orthorhombic Ag2SnSe3 (Cmc2_1) by r2SCAN+rVV10 => energy offset between the first and second valence bands 0.01 eV
tetragonal Sc2Au2Sn (P4/mbm) by r2SCAN => shear modulus 45.2 GPa, E-modulus 119 GPa, transverse contraction ratio 0.31, mass density 9.83 g/cm³, bulk modulus −V(∂P/∂V) 105 GPa, elastic anisotropy (universal index) 0.29
monoclinic ZnMnAl4Se8 (C2) by r2SCAN => Bader partial charge averaged over Zn sites 0.84 e, Bader partial charge averaged over Mn sites 1.14 e, Bader partial charge averaged over Al sites 2.22 e, Bader partial charge averaged over Se sites -1.36 e
rhombohedral AgNi2RuO6 (R3) by r2SCAN+U => heat of formation -0.92 eV per atom
Y2Pt6GaB (R-3m) by r2SCAN => reflectance dip wavelength 690 nm, R at the reflectance dip 51 %
AuSn4 (I41/a) by r2SCAN => average volume per atom 26.1 Å^3/atom [experimental value: AuSn4 (Aea2): volume = 24.84 Å³/atom (diffraction)]
TiTaPdAu (P4mm) by r2SCAN => average volume of titanium atoms by Bader partitioning 10.3 Å³, average volume of tantalum atoms by Bader partitioning 17.6 Å³, average volume of palladium atoms by Bader partitioning 17.4 Å³, average volume of gold atoms by Bader partitioning 20.7 Å³
monoclinic KNb(PO4)2 (C2/c) by r2SCAN => E_above_hull 41 meV atom⁻¹, energy of cohesion 5.62 eV per atom, mass density 3.13 g/cm³
tetragonal BaAg3In4 (P4/mmm) by r2SCAN => elastic constant C11 79.7 GPa, elastic constant C12 24.1 GPa, elastic constant C13 47.7 GPa, elastic constant C33 71.8 GPa, elastic constant C44 20.3 GPa, elastic constant C66 14.9 GPa
NaAg2UCl8 (P-1) by r2SCAN+U => effective valence band density of states (300 K) 1.3e+21 cm⁻³, ΔE to next VB (same spin) 0.22 eV, depth of the opposite-spin valence-band top below the VBM 0.02 eV
tetragonal Pd3CuAu12 (P4/mmm) by r2SCAN => occupation n_4d per Pd atom 9.5, barycentre of the filled part of the Pd 4d band referenced to the Fermi energy -2.05 eV, occupation n_3d per Cu atom 9.8, barycentre of the filled part of the Cu 3d band referenced to the Fermi energy -2.24 eV, occupation n_5d per Au atom 9.8, barycentre of the filled part of the Au 5d band referenced to the Fermi energy -4.22 eV
cubic CaGeF6 (Fm-3m) by r2SCAN => calculated energy band gap 7.37 eV
monoclinic LiCaMnCl5 (C2/c) by r2SCAN+U+rVV10 => heat of formation -2.06 eV per atom
orthorhombic Cs2RbMgI5 (Immm) by r2SCAN+rVV10 => shortest Mg–I bond length 2.83 Å, shortest Cs–I bond length 3.71 Å, shortest Rb–I bond length 4.09 Å
monoclinic Cs2RbNbBr8 (P2/m) by r2SCAN+rVV10 => average volume per atom 40.4 Å^3/atom
orthorhombic YNiAl (Pnma) by r2SCAN => elastic constant C44 68.9 GPa, elastic constant C55 23.7 GPa, elastic constant C66 40.6 GPa